Computed values

DFT-LDA run on lithium metathioborate (LiBS₂) (P3m1) finished: cell length a = 3.287 Å, cell parameter along the c axis = 6.127 Å, calculated density = 2.371 g/cm^3, mean nearest-neighbour (NN) spacing = 1.946 Å, minimum distance from B to its nearest neighbors = 1.754 Å, longest B–X distance (X = first-shell neighbor) = 1.754 Å
GGA-PBEsol run on gallium phosphide (GaP) (R3̄m), -0.75% (0001) biaxial strain finished: average volume per atom = 19.9 A^3/atom [experimental value: unstrained GaP (F-43m): volume 20.24 Å³/atom (diffraction)]
HSE06+D3(BJ)-ATM run on Ba₂ZrTiO₆ (Amm2) finished: computed smallest direct gap = 4.707 eV
WC run on Ba₂CdGeO₅ (Pmm2) finished: computed band gap = 0.00 eV
EAM (force field) run on AlAgCu₂ (P3̄m1) finished: average volume per atom = 14.6 A^3/atom
GGA-PBE run on La₂ScAl₃O₉ (Cmmm) finished: lowest optical phonon frequency at Γ (imaginary shown as negative) = -227.2 1/cm
MEAM (force field) run on MnFeNi₂ (I4̄m2), +2.4% (001) biaxial strain (remark: not the ground state) finished: average volume per atom = 11.8 A^3/atom
r²SCAN run on Al₂ZrO₅ (Cmcm), +2.25% shear deformation between [100] and [001] finished: electron effective mass = 1.51 m_0